Simulation summary

Compound; Space group; System; Theory; Remark; Result; measured
Zn₂Cd₅Se₃Te₄; R3m; sheared by +3.38% between the [1-100] and [11-20] axes; MACE-MPA-0 (machine-learned potential); -; "strain energy Es 1.903 meV/atom; shear component of the stress tensor 0.566 GPa"; -
Al₂BNP₂; Cm; -; HSE; -; calculated minimum vertical band gap 1.117 eV; -
CFN; I4mm; under 4 GPa pressure; rVV10; -; calculated energy gap 5.5 eV; -
CuPS₃; P4₂/mnm; under 3 GPa pressure; GAM; -; cell volume per atom 20 Å3/atom; -
InSbSe₂; C2/m; -; HSE; -; calculated minimum vertical band gap 0.893 eV; -
Ni₉Ir₂Cr; P4/mmm; cell parameters taken from CrFe₂Ni₉; HSE; -; net magnetic moment μ 1.2 μB per atom; -
CuPt₂Mo; I4/mmm; -; EAM (force field); -; cell volume per atom 14 Å3/atom; -
Ag₂NiFe; P4mm; cell parameters taken from FeNiCu₂; r²SCAN; -; "density of electronic states g(E) within roughly 0.2 eV on either side of the Fermi level 0.495 states/eV per atom; mean carrier speed at the Fermi energy 4.950 10⁵ m/s; spin polarization ratio near the Fermi energy -46.71 %; maximum spin magnetic moment on a single atom 2.667 Bohr magnetons"; -
SnHfS₄; P2/m; -; optB88-vdW; -; heat of formation -1.2 eV per atom; -
YAg2In2; I4/mmm; -; r²SCAN; -; "calculated density 7.731 g cm⁻³; avg. NN distance rNN 2.834 Å; unit cell dimension a 4.260 Å; unit cell dimension c 12.65 Å; average of the 8 shortest interatomic distances from the In site 2.917 Å"; -
C₁₆H₈F₄I₂N₂O₂; P-1; -; HSE03+SOC; -; calculated energy gap 2.6 eV; -
C6H4Br2O2S; Pc; -; HSE06+BSE; -; electron–hole binding energy of the lowest direct excitonic state 1.872 eV; -
C₆H₂Br₂N₂O; P2₁2₁2₁; -; HSE06+D3; -; cell volume per atom 15 Å3/atom; volume 13.87 Å³/atom (200 K, diffraction)
Ge7Si; P-4m2; -1.6% biaxial strain in the (001) plane; MACE-MPA-0 (machine-learned potential); -; "strain energy Es 4.404 meV/atom; ⟨σ∥⟩ (tension positive) -1.948 GPa"; -
Ba₂Si₃O₈; P2₁; (001)-plane biaxial strain: +0.75%; PBEsol+D3(BJ); -; "strain energy Es 0.577 meV/atom; ⟨σ∥⟩ (tension positive) 0.816 GPa"; -
V₄N₃; I4/mmm; -; r²SCAN; -; heat of formation -1.2 eV per atom; -
CuAg₂SiSTe₃; Cm; -; HSE; -; calculated energy gap 0.0 eV; -
H₂Ca₂O₃; P-3m1; uniaxial strain ∥ [11-20]: -0.8%; HSE; doubtful; reciprocal of the direction-averaged inverse hole effective mass 1.600 m0; -
Nb₂TiSi₂C₅; P3m1; cell parameters taken from ZrNb₂Si₂C₅; r²SCAN; -; "avg. NN distance rNN 1.998 Å; average of the 4 shortest interatomic distances from the Ti site 2.054 Å"; -
Nb2AlN; P63/mmc; -; WC; -; density of electronic states g(E) within roughly 0.2 eV on either side of the Fermi level 0.278 states/eV per atom; -
BaAg2SiO3Se; Cmm2; -; HSE; -; longest Ba bond length in the first coordination shell 2.835 Å; -
Ir₃UB₂; P6/mmm; -; OFR2; -; "density of electronic states g(E) within roughly 0.2 eV on either side of the Fermi level 0.748 states/eV per atom; spin polarization ratio near the Fermi energy 65.58 %; maximum spin magnetic moment on a single atom 2.014 Bohr magnetons"; -
AlGaRh₄Sc₂; P4/mmm; -; r²SCAN; -; "elastic stiffness c33 309.8 GPa; elastic stiffness c44 91.72 GPa; Poisson's ratio from the Hill-averaged bulk and shear moduli 0.279; polycrystalline P-wave velocity 6.024 km s⁻¹; vt (polycrystal) 3.335 km s⁻¹; ΘD (elastic) 450.8 K"; -
CsAg2OCl; P4/mmm; on the lattice of CsK2OCl; GAM; -; calculated energy gap 0.0 eV; -
Co₃NbSi₂; P4/mmm; -; MS2; -; net magnetic moment μ 0.2 μB per atom; -
Y2Co4Si3P; P4mm; -1% uniaxial strain along [110]; r²SCAN; -; cell volume per atom 14 Å3/atom; -
chalcopyrite SnCdAs₂; I-42d; uniaxial strain ∥ [100]: -1%; optPBE-vdW; -; "strain energy Es 0.373 meV/atom; σ (uniaxial, tension positive) -0.362 GPa"; -
C₂H₈Cl₂N₄S₂Zn; P-1; -; HSE06+D3; doubtful; reciprocal of the direction-averaged inverse hole effective mass 5.033 m0; -
MgBe2Zn2S5; R3m; -; GGA-PBEsol; -; heat of formation -1.0 eV per atom; -
BiInPdNi₃; P-6m2; -; HSE; -; heat of formation 0.0 eV per atom; -
VW₂HfO₈; C222; -; SCAN; doubtful: it includes the strain energy of another functional's geometry; heat of formation -2.5 eV per atom; -
Mg4La4BiP3O2; Amm2; -; r²SCAN; -; "calculated density 5.654 g cm⁻³; avg. NN distance rNN 2.518 Å; unit cell dimension a 6.056 Å; cell length b 6.055 Å; unit cell dimension c 15.81 Å; average of the 9 shortest interatomic distances from the P site 3.020 Å"; -